Calculated properties

compound; space group; system; experiment; theory; remark; result
tetragonal Sc2HfMn; P4/mmm; -; -; r²SCAN+SOC; -; "density of electronic states g(E) within roughly 0.2 eV on either side of the Fermi level 1.367 states/eV per atom; largest atomic spin magnetic moment 3.176 Bohr magnetons; magnitude of the largest atomic orbital magnetic moment 0.038 Bohr magnetons"
tetragonal Mn4Al3Si; P4/mmm; biaxial ε∥ = +2.25%, (001) plane; -; LDA; -; "density of electronic states g(E) within roughly 0.2 eV on either side of the Fermi level 0.967 states/eV per atom; near-EF spin polarization -65.85 %; largest atomic spin magnetic moment 1.801 Bohr magnetons"
Ca2AuSb; I4/mmm; -; -; PET-OMAD-S (machine-learned potential); -; maximum zone-centre vibrational frequency of the computational cell 219.1 cm^-1
orthorhombic Y3TaSe7; Cmcm; -; -; BEEF-vdW; without LO-TO splitting; ω_max(Γ) 267 cm^-1
rhombohedral ordered Ga0.5In0.5Se; R3m; -; -; vdW-DF-cx; -; calculated E_gap 0.00 eV
orthorhombic CsRbSbF5; Amm2; biaxial ε∥ = +1.6%, (100) plane; -; r2SCAN; -; ε(0) 7.3
cubic Mn3Cu; Pm-3m; -; -; PBEsol+DMFT; -; "largest paramagnetic-state d-shell local moment at long times 1.397 Bohr magnetons; largest equal-time local magnetic moment of any d shell 2.414 Bohr magnetons; effective mass enhancement 3.030"
orthorhombic ordered Ta0.5Nb0.5C; Pmmn; -; -; MACE-MPA-0 (machine-learned potential); -; K0 355 GPa
tetragonal MnCo5Pd2; I4/mmm; -; -; r²SCAN+rVV10; -; magnetic moment per atom 1.75 Bohr magnetons per atom
InPSSe3; P1; -; -; HSE06; -; calculated E_gap 2.67 eV
monoclinic Hg2Zn2Se3Te; Cm; -; -; Stillinger-Weber (force field); without LO-TO splitting; ω_max(Γ) 305 cm^-1
cubic Ba2ScVO6; Fm-3m; -; -; r2SCAN; -; calculated direct band gap 1.725 eV
tetragonal BeO (beryllium monoxide); P4_2/mnm; biaxial ε∥ = +3%, (110) plane; unstrained BeO (P42/mnm): volume = 6.97 Å³/atom (diffraction); Tersoff (force field); -; atomic volume 8.3 Å³/atom
monoclinic C3IN; P2_1/m; pressure: 1.5 GPa; -; rVV10; -; atomic volume 18.6 Å³/atom
tetragonal Co4Zn; I4/m; pressure: 4 GPa; -; LDA (VWN); -; magnetic moment per atom 1.16 Bohr magnetons per atom
trigonal TiHfSSe3; P3m1; -; -; rVV10; -; "density of electronic states g(E) within roughly 0.2 eV on either side of the Fermi level 0.170 states/eV per atom; G_Hill 23.50 GPa; isotropic Young's modulus in the Voigt–Reuss–Hill (VRH) scheme 58.25 GPa; stiffness matrix element C11 115.0 GPa; stiffness matrix element C12 26.01 GPa; stiffness matrix element C13 12.54 GPa"
orthorhombic ordered Sn0.5Ge2.5C; Cmm2; -; -; HSE12s; -; atomic volume 17.9 Å³/atom
cubic YLaAl4; F-43m; -; -; PET-OMat-S (machine-learned potential); -; lowest ω_opt(Γ) (< 0 if imaginary) 127.8 cm^-1
tetragonal Ti2Au; I4/mmm; -; -; LDA; -; atomic volume 16.1 Å³/atom
monoclinic YLuTa2O8; C2; -; -; r2SCAN; -; calculated direct band gap 4.789 eV
hexagonal ordered HgS0.5Se0.5; P6_3mc; -; -; PBEsol; -; "stiffness matrix element C44 12.55 GPa; ν (Hill average) 0.377; vL (polycrystal) 3.083 km/s; vt (polycrystal) 1.371 km/s; Debye characteristic temperature from elastic data 153.4 K"
tetragonal K2NaAuO; P4/mmm; -; -; PBEsol; -; calculated direct band gap 0.798 eV
tetragonal ordered Hg0.5Zn0.5S; I-42d; -; -; r²SCAN+D3(BJ)-ATM; -; E_f -0.64 eV per atom
tetragonal Ti5WAu2; P-4m2; -; -; HSE06; -; calculated E_gap 0.00 eV
WC-type zirconium monotelluride; -; biaxial ε∥ = +2.4%, (10-10) plane; -; LDA; without LO-TO splitting; ω_max(Γ) 202 cm^-1
argutite (germanium(IV) oxide); -; -1% strain applied along the [110] axis; unstrained GeO2 (P42/mnm): volume = 9.21 Å³/atom (diffraction); PET-OMat-S (machine-learned potential); -; atomic volume 9.7 Å³/atom
K3GeSe3; C2/m; -2.4% biaxial strain in the (010) plane; -; r2SCAN; without LO-TO splitting; ω_max(Γ) 303 cm^-1
B2 rhodium aluminide; -; biaxial ε∥ = -1%, (111) plane; -; PBEsol; without LO-TO splitting; ω_max(Γ) 305 cm^-1
rhombohedral Na2Li2CaP2; R-3m; -0.8% strain applied along the [1-100] axis; -; HSE06; -; calculated E_gap 1.88 eV
orthorhombic TaW2Ti; Imm2; -; -; r2SCAN; without LO-TO splitting; ω_max(Γ) 266 cm^-1
tetragonal GeSi2; I4_1/amd; pressure: 1.5 GPa; -; r2SCAN; -; volumetric change -1.613 %
monoclinic Ba2Sr2AsSbCl2; P2/m; -; -; TASK; doubtful; hole conductivity effective mass (directional harmonic mean) 0.949 m₀